Calculated properties

formula & symmetry & system & method & E$_{vac}$ − E$_F$ [eV] & experimental value \\
\hline
Hf2P2S & P-3m1 & (10-11) surface, 9.3 Å film & PBE & 3.4 & - \\
VTiGe$_2$Si$_2$ & C2 & (100) slab, 8.3 Å film & revPBE & 4.0 & - \\
Ag-Cu-Sn compound AgCuSn & I4/mmm & (001) slab, 18.9 Å film & PBEsol & 4.5 & - \\
Zr$_2$CSn MAX phase & - & (11$\bar{2}$0) slab, 5.1 Å film & PBE & 3.3 & - \\
VNbC2 & R-3m & (10-10) surface, 5.3 Å film & PBEsol & 4.0 & - \\
AlB2-type niobium diboride & P6/mmm & (11$\bar{2}$0) slab, 10.8 Å film & WC & 4.7 & NbB2 (P6/mmm): work function = 3.65 eV (probably effective work function, type uncertain, thermionic emission) \\
beta-cobalt aluminide & - & (110) slab, 6.0 Å film & PBEsol & 4.9 & - \\
Si3CGe2 & P3m1 & (11-20) surface, 5.4 Å film & PBE & 4.6 & - \\
B2 ScMg & - & (110) slab, 12.6 Å film & r²SCAN & 3.9 & - \\
PdNiGe2 & Pmn21 & (100) surface, 7.1 Å film & PW91 & 4.4 & - \\
rock salt titanium carbide & - & (001) slab, 12.9 Å film & SCAN & 4.6 & work function = 3.8 eV ((001) face, experiment quoted from Oshima et al.) \\
vanadium tungsten nitride VWN$_2$ & Imm2 & (100) slab, 5.7 Å film & r²SCAN & 4.6 & - \\